Simulation summary

rhombohedral RbGeI$_{3}$ in R3m
functional: DFT (PBEsol)
elastic Debye temperature θ$_{D}$: 140.8 K

Na$_{3}$BiSbCl$_{9}$ in P3m1
functional: RPBE
computed band-gap energy: 2.6 eV

Pt$_{3}$Ni$_{3}$Ge$_{2}$Si in Pm
functional: PET-OMat-S (machine-learned potential)
formation energy: -0.4 eV per atom

B$_{2}$CS in R3m, at 3 GPa
functional: DFT (PBEsol)
hole effective mass (harmonic mean over directions): 0.386 mₑ

ordered W$_{0.5}$Mo$_{0.5}$O$_{2}$ in P$\bar{3}$m1
functional: rev-vdW-DF2
hole effective mass (harmonic mean over directions): 0.516 mₑ

C15 ZrFe2 in Fd-3m
functional: DFT (r2SCAN)
elastic tensor component C$_{44}$: 95.35 GPa
highest spin magnetic moment among all atomic sites: 2.514 Bohr magnetons
Hill-averaged Poisson ratio: 0.238
polycrystalline longitudinal elastic wave velocity v$_{l}$: 5.753 km s⁻¹
isotropic aggregate V$_{S}$: 3.373 km s⁻¹
elastic Debye temperature θ$_{D}$: 452.3 K
experiment: ordered moment = 1.56 μB (MgCu2 type, for Fe), Poisson's ratio = 0.26 (polycrystal, derived from the sound-velocity E and G of Okada et al.), longitudinal speed of sound = 5.674 km/s (polycrystal, 99.1% dense, ultrasonic), transverse speed of sound = 3142 m/s (C15 Laves, polycrystal, 0.9% porosity, ultrasonic pulse-echo), Debye temperature = 432 K (polycrystal, from elastic constants, from sound velocities)

CrC in P$\bar{6}$m2, on the lattice of WC
functional: MACE-MPA-0 (machine-learned potential)
remark: without LO-TO splitting
ω$_{max}$(Γ): 242 cm-1

AlB$_{2}$N$_{3}$ in Cm, at 2 GPa
functional: DFT-LDA
remark: doubtful
hole effective mass (harmonic mean over directions): 1.087 mₑ

ordered Zr$_{0.5}$Ti$_{0.5}$Si$_{2}$ in F222
functional: DFT (PBE)
V/N: 15 Å³ per atom

Ni$_{5}$Au$_{7}$AgIn$_{3}$ in Amm2
functional: r2SCAN+rVV10
remark: doubtful: it includes the strain energy of another functional's geometry
formation energy: 0.0 eV per atom

ordered W$_{0.25}$Mo$_{0.75}$N in Fmm2, -0.8% uniaxial strain along [010]
functional: PET-MAD-S 1.6 (machine-learned potential)
V/N: 10 Å³ per atom

cubic GeTe in Fm-3m
functional: DFT-LDA
V/N: 25 Å³ per atom
experiment: volume = 27.16 Å³/atom (diffraction)

Ge4S2SeTe in Pm, +2% uniaxial strain along [100], other dimensions held
functional: DFT-LDA
computed minimum direct energy gap: 0.779 eV

kyawthuite (BiSbO$_{4}$)
functional: MACE-MPA-0 (machine-learned potential)
V/N: 14 Å³ per atom
experiment: volume = 12.86 Å³/atom (293 K, diffraction)

ScN in Fm$\bar{3}$m, on the lattice of TiN
functional: DFT-LDA
DOS within ~0.2 eV of E$_{F}$: 0.049 states/eV per atom
isotropic shear modulus μ (Hill approximation): 254.5 GPa
isotropic Young's modulus in the Voigt–Reuss–Hill (VRH) scheme: 642.7 GPa
elastic tensor component C$_{11}$: 964.0 GPa
elastic tensor component C$_{12}$: 194.7 GPa
elastic tensor component C$_{44}$: 191.9 GPa

vacancy-ordered double perovskite Rb2SnCl6 in Fm-3m
functional: SevenNet-l3i5+D3(BJ) (machine-learned potential)
formation energy: -1.7 eV per atom
experiment: formation enthalpy = -1529 kJ/mol, or -1.761 eV/atom (powder, 298 K, solution calorimetry)